PW91 run on SnSiO4 (space group P-421m), (100) surface, 9.1 Å film finished: ionization potential = 7.46 eV
HSE06@PBE run on SnS2 (tin disulfide) (space group Fd-3m), (001) surface plane, slab thickness = 5.2 Å finished: ionization potential = 6.60 eV [measured: SnS2 (2H polytype, hexagonal layered, P-3m1): ionisation energy 6.44 eV (single crystal, (001) face, 300 K, XPS valence band and secondary electron cut-off)]
DFT (PBE) run on Mg2ZnO3 (space group P-3m1), (10-10) surface plane, slab thickness = 5.2 Å finished: ionization potential = 5.53 eV
DFT (PBE) run on In3Al2As2Sb3 (space group R3m), (11-20) surface plane, slab thickness = 4.4 Å finished: ionization potential = 5.09 eV
revPBE run on TiSiO4 (titanium orthosilicate) (space group I41md), (110) surface plane, slab thickness = 8.8 Å finished: ionization potential = 7.46 eV
DFT-LDA run on Mg4AlSb (space group R-3m), (11-20) surface plane, slab thickness = 4.7 Å finished: ionization potential = 3.94 eV
r2SCAN meta-GGA run on BiCuSeO (space group P4/nmm), (100) surface plane, slab thickness = 7.9 Å finished: ionization potential = 4.39 eV
DFT (PBEsol) run on Ge (space group Ia-3), (110) surface, 4.9 Å film, hydrogen-capped finished: ionization potential = 4.83 eV
HSE06 hybrid DFT run on GeSb2STe3 (space group R3m), sheet, 1-layer slab (remark: doubtful) finished: ionization potential = 4.68 eV
WC run on In5PAs4 (space group R3m), (11-20) surface plane, slab thickness = 6.4 Å finished: ionization potential = 4.97 eV
DFT (PBEsol) run on In4GaSb5 (space group R3m), (11-20) surface plane, slab thickness = 4.6 Å finished: ionization potential = 4.83 eV
DFT-LDA run on Mo2SSe3 (space group C2/m), sheet, 1-layer slab (remark: doubtful) finished: ionization potential = 5.87 eV
DFT (PBE) run on Na3PSe4 (space group P-421c), (100) surface, 14.7 Å film finished: ionization potential = 5.39 eV
AM05 run on c-silicon, (001) surface plane, film thickness: 15.0 Å, termination: H finished: ionization potential = 4.81 eV
PBE+D3(BJ) run on C (space group Fd-3m), (110) surface, 6.3 Å film, hydrogen-capped finished: ionization potential = 3.32 eV
DFT-LDA run on YScInN3 (space group I4mm), (110) surface plane, slab thickness = 7.0 Å finished: ionization potential = 4.08 eV
DFT-LDA run on ScGaAlN3 (space group I4mm), (110) surface, 4.3 Å film finished: ionization potential = 4.46 eV
DFT (PBEsol) run on In3P2Sb (space group Imm2), (010) surface plane, slab thickness = 12.9 Å finished: ionization potential = 4.61 eV
LDA+U run on TiGeO4 (space group I41/a), (001) surface plane, slab thickness = 10.2 Å finished: ionization potential = 7.63 eV
DFT-LDA run on In3P2As (space group P3m1), (11-20) surface plane, slab thickness = 8.5 Å finished: ionization potential = 5.26 eV
DFT (PBEsol) run on Al2PSb (space group P3m1), (11-20) surface, 6.1 Å film finished: ionization potential = 5.12 eV
DFT (PBEsol) run on ferroelectric lithium niobate, (11-20) surface plane, slab thickness = 7.7 Å finished: ionization potential = 7.21 eV
DFT (PBEsol) run on ZrS2, Se substituting for S in a sheet, 1 in 24 finished: ionization potential = 6.31 eV
DFT-LDA run on MgV2O6 (magnesium metavanadate) (space group C2/m), (110) surface plane, slab thickness = 13.0 Å finished: ionization potential = 7.66 eV